Calculated properties

La6In2Al (P31m), neutral In vacancy, 27-atom cell by PBEsol => average displacement of first-nearest-neighbor atoms away from the defect site -0.050 Å, maximum host-atom displacement Δr_max 0.627 Å
Ca3SnF2 (Cmcm, #63), substitutional silver impurity at the calcium site (4-fold site), sublattice concentration 1/12 by HSE06 (remark: doubtful: it includes the strain energy of another functional's geometry) => ΔE_sub 2.77 eV
CaCrO3 (Pnma), (001) surface, 5.2 Å film by HSE06 (remark: not the ground state) => maximum atom-resolved spin moment 1.668 Bohr magnetons
HfTiTaPd (P4mm), (110) surface, 4.6 Å film by LDA => average DOS within approximately ±0.2 eV of the Fermi level 1.265 states/eV per atom
Mg4Zn3O7 (Imm2, #44), substitutional nitrogen impurity at the oxygen site (site 4 of 7), with 14.3% nitrogen by HSE06 (remark: doubtful: a hybrid seldom loses a moment, so this one has probably kept a false state from its start) => calculated largest eigenvalue gap in the neighborhood of the Fermi level 2.706 eV, calculated highest occupied to lowest unoccupied eigenvalue gap 0.000 eV, total spin moment per cell 0.000 Bohr magnetons, maximum atom-resolved spin moment 0.000 Bohr magnetons
Rb2TeAt6 (I4/m, #87), neutral antisite astatine on the tellurium sublattice, 36 atoms/cell by r2SCAN => calculated largest eigenvalue gap in the neighborhood of the Fermi level 0.379 eV, calculated highest occupied to lowest unoccupied eigenvalue gap 0.315 eV
MgLaSi2 (110) surface (I41/amd, #141), 7.6 Å thick film by vdW-DF => WF 3.31 eV
Sc5N4 (R-3m), P substituting for N (site 1 of 2), 25% P by HSE06 => average DOS within approximately ±0.4 eV of the Fermi level 0.273 states/eV per atom
Sc6InAl5 (C2/m, #12), substitutional gallium impurity at the aluminum site (site 3 of 3), sublattice concentration 1/10 by EV93 => average DOS within approximately ±0.4 eV of the Fermi level 0.541 states/eV per atom
tetragonal gadolinium niobate (101) surface, 4.7 Å thick film by HSE06 (remark: doubtful: the cells may differ in a second way, such as a distortion that only some of them made, so their differences needn't come from the stated change) => calculated band-gap energy 4.84 eV; vs measured: bulk GdNbO4 (monoclinic fergusonite, C2/c): band gap 4.93 eV (powder, UV-vis diffuse reflectance)
TiPo (P63/mmc, #194) by r²SCAN+SOC => calculated band-gap energy 0.00 eV
LaScIn (P4/nmm), (001) surface, 7.8 Å film by r2SCAN => E_surf 0.56 J/m2
La6IrCo (R-3, #148), substitutional nickel impurity at the cobalt site, sublattice concentration 1/4 by PBEsol => average DOS within approximately ±0.4 eV of the Fermi level 1.187 states/eV per atom
HfNb3O6 (R-3, #148), substitutional selenium impurity at the oxygen site (3-fold site), sublattice concentration 1/24 by DD-r²SCANH => calculated largest eigenvalue gap in the neighborhood of the Fermi level 2.208 eV, calculated highest occupied to lowest unoccupied eigenvalue gap 2.208 eV
FePt2Ni (P4/mmm, #123) by PBEsol => average DOS within approximately ±0.4 eV of the Fermi level 0.975 states/eV per atom, degree of spin polarisation around E_F -51.16 %, maximum atom-resolved spin moment 3.108 Bohr magnetons
KIrS2 (R3m, #160) by r²SCAN+SOC (remark: doubtful: it includes the strain energy of another functional's geometry) => heat of formation -0.89 eV/atom
FePdNi4 (110) surface (C2/m, #12), 12.8 Å thick film by HSEsol => net magnetization 1.17 μ_B/atom
WC-type tantalum nitride, substitutional niobium impurity at the tantalum site, with 25% niobium by r2SCAN => lattice parameter along the a axis 2.944 Å, lattice parameter c 2.886 Å, mean distance between the dopant and its 6 nearest neighbours 2.236 Å, per-atom volume change ΔV/V_0 0.104 %
Ta3WAs4 (Cc) by vdW-DF2 => average DOS within approximately ±0.4 eV of the Fermi level 0.410 states/eV per atom
Co4PdNi (P-6m2, #187) by HSE06 => net magnetization 1.51 μ_B/atom
Au3Sb2 (010) surface (Pbam, #55), 4.2 Å thick film by MVS (remark: doubtful) => WF 4.73 eV
BaSr4Zn (P4/mmm, #123), substitutional indium impurity at the zinc site, sublattice concentration 1/4 by MACE-MPA-0 (machine-learned potential) => ΔE_sub -0.55 eV
Pb3Sn3SSe5 (P3m1, #156), substitutional indium impurity at the tin site (site 2 of 3), sublattice concentration 1/12 by r²SCAN+rVV10+SOC (remark: doubtful) => ΔE_sub 0.05 eV
La2AuGa7 (P-4m2, #115), neutral interstitial helium atom, pure-element reservoirs, 30-atom supercell by r2SCAN => defect formation enthalpy ΔH_f 1.98 eV